DFT results

Hf3MoC4 in Pm-3m by PET-OMAD-S (machine-learned potential) -> bulk modulus 247 GPa
BiTeF in P3m1, no. 156 by r2SCAN+D3(BJ)-ATM+SOC -> volume 25 Å³/atom
Ni2RhNb in P4/mmm, no. 123 by DFT-PBEsol -> lowest optical phonon at the zone centre (negative if imaginary) 151.2 cm⁻¹, resistivity from phonons at 300 K (in the basal plane) 9.869 μΩ cm, resistivity from phonons at 300 K (along c) 10.67 μΩ cm, electron-phonon coupling constant λ 0.072, electrons' mean free path at 300 K 50.01 nm
GaY in Cmcm, no. 63 by hybrid DFT (HSE06) -> density of states within about 0.2 eV of the Fermi level 0.588 states/eV per atom
Ag2PdZr in I4/mmm, no. 139 by MS2 -> volume 17 Å³/atom
ordered Ga0.625Al0.375As in R3m, no. 160 by DFT (r2SCAN) -> lowest optical phonon at the zone centre (negative if imaginary) 33.69 cm⁻¹, mean lattice thermal conductivity at 300 K 34.02 W/(m K), lattice thermal conductivity across the c axis at 300 K 39.27 W/(m K), lattice thermal conductivity along the c axis at 300 K 23.52 W/(m K), mean lattice thermal conductivity at 300 K with a single isotope of each element 34.55 W/(m K)
ordered CsBa0.75Sr0.25Bi in I-42m, no. 121 by DFT (r2SCAN) -> computed band gap 1.0 eV
MgBeGe2P4 in I-4 by DFT-PBEsol -> elastic constant C13 58.54 GPa, elastic constant C33 121.8 GPa, elastic constant C44 54.86 GPa, Poisson's ratio (Hill average) 0.269, longitudinal speed of sound in a polycrystal 6.474 km/s, transverse speed of sound in a polycrystal 3.641 km/s
Mg3HgO4 in Pmmm by r2SCAN-L -> mean electron mass 0.25 m_e
2H-ScCuO2 in P63/mmc, -3% uniaxial strain along [1-100] by DFT (r2SCAN) -> lattice constant a 3.150 Å, lattice constant c 11.42 Å, density 4.666 g/cm³, mean distance to the nearest neighbour 1.890 Å, shortest distance from O to its first shell of neighbours 1.823 Å, longest distance from O to its first shell of neighbours 1.823 Å; vs experiment: unstrained ScCuO2 (P63/mmc): a = 3.223, c = 11.413 Å
MnV3Ta2 in R-3m, no. 166 by hybrid DFT (HSE06) -> volume 14 Å³/atom
La2PdCuGe2 in P-6m2 by DFT (r2SCAN) -> phonon-limited resistivity at 300 K 48 μΩ cm
GaMg3La4 in R-3m, no. 166, at 3 gigapascals by DFT (LDA) -> volume 26 Å³/atom
TaW3Mo4 in Pmmm, +1.5% biaxial strain in the (100) plane by hybrid DFT (HSE06) (remark: without LO-TO splitting) -> top optical phonon 258 cm-1
Ir3Si in P4/mmm, no. 123 by DFT-PBEsol -> energy of formation -0.2 eV/atom; vs experiment: Ir3Si (I4/mcm): formation enthalpy -36.7 kcal/mol (298 K)
AlFBrI in R3m, no. 160 by HSE06+D3 -> lowest optical phonon at the zone centre (negative if imaginary) -185.6 cm⁻¹
AlTlCu2Se3S in P1, no. 1 by hybrid DFT (HSE06) -> computed band gap 1.0 eV
ordered ZrAgAl0.5Ga0.5 in P-6m2, no. 187 by RPA@r2SCAN (remark: doubtful: the cell and its end members may not have kept one structure) -> energy of mixing from ZrAgAl and ZrAgGa in the P-6m2 structure -2.817 meV/atom
AlP in P42/mnm, no. 136 by DFT-PBEsol -> static permittivity 10; vs experiment: AlP (F-43m): static permittivity 9.8 (300 K)
AlBa2 in I4/mmm, no. 139 by WC -> density of states within about 0.2 eV of the Fermi level 0.753 states/eV per atom, mean Fermi velocity 4.538 10⁵ m/s
GaSc5N6 in Pmmm, no. 47 by vdW-DF3-opt1 -> energy of formation -1.9 eV/atom
Pd6MgY in P4/mmm, no. 123, at the lattice parameters of CaMgPd6 by hybrid DFT (HSE06) -> computed band gap 0.0 eV
GaBa2K2BO6 in Cm, no. 8 by DFT (r2SCAN) (remark: doubtful: the cell and its end members may not have kept one structure) -> energy of mixing from KBaBO3 and KBaGaO3 in the C2/m structure 29.89 meV/atom
ThLi2GeSe4 in P2/m, no. 10, at the lattice parameters of Li2ThSnSe4 by DFT (r2SCAN) -> computed smallest direct gap 1.976 eV
elpasolite InNaCs2Cl6 by DFT-PBEsol -> computed smallest direct gap 3.099 eV; vs experiment: optical gap 4.9 eV (powder, UV-vis absorption)
Be2Si2Bi3Sb in C2, no. 5 by SevenNet-l3i5 (machine-learned potential) -> energy of formation 0.3 eV/atom
GaNiPdTi in F-43m, no. 216 by AM05 -> density of states within about 0.2 eV of the Fermi level 0.829 states/eV per atom, mean Fermi velocity 2.781 10⁵ m/s
Co2ZrP2 in P-3m1, no. 164, at 1.5 gigapascals by DFT-PBEsol -> density of states within about 0.2 eV of the Fermi level 0.822 states/eV per atom
ZnSn2 in Fm-3m by hybrid DFT (HSE06) -> elastic constant C11 73.36 GPa, elastic constant C12 42.49 GPa, elastic constant C44 -6.14 GPa
Al2Ga2N3As in P3m1, no. 156, +1% isotropic strain within the (0001) plane by DFT-PBEsol -> computed band gap 0.0 eV
LuBaO6I in P312, no. 149, +3% isotropic strain within the (0001) plane by MACE-MPA-0 (machine-learned potential) (remark: without LO-TO splitting) -> top optical phonon 648 cm-1
InPdY in P-62m, no. 189 by PET-MAD-S 1.6 (machine-learned potential) -> volume 22 Å³/atom